AM05 gives ZnSe (at p = 1 GPa) a conduction-band effective mass of 0.10 m0. In experiments on ZnSe (F-43m) at ambient pressure, the electron mass is 0.17 m_e.